First-principles data

cubic MnFe2Ge(110) surface [F-43m], 6.0 Å thick film; PBEsol+DMFT; computed energy band gap: 0.00 eV
Ag6GeSO8 [I41/amd]; SCAN; computed energy band gap: 0.00 eV
tetragonal FeNiZn2(110) surface [P4/mmm], 5.5 Å thick film; DFT (LDA); computed energy band gap: 0.00 eV
rhombohedral lead hafnate [R-3]; HSE12s; computed energy band gap: 3.94 eV; vs lab value: PbHfO3 (perovskite, Pbam): band gap 3.4 eV (optical measurement)